Calculated properties

When Cr2BaAs2 (I4/mmm) is measured, the ordered moment is 1.88 μB (for Cr, at 2 K, by neutron diffraction, on a powder).
Task: estimate the DFT (PBEsol) result for Cr₂BaAs₂ [I4/mmm] (remark: not the ground state).
Answer: DOS near EF (about ±0.2 eV) 0.753 states/eV per atom, spin polarization near the Fermi level -24.80 % and largest on-site spin moment 2.152 Bohr magnetons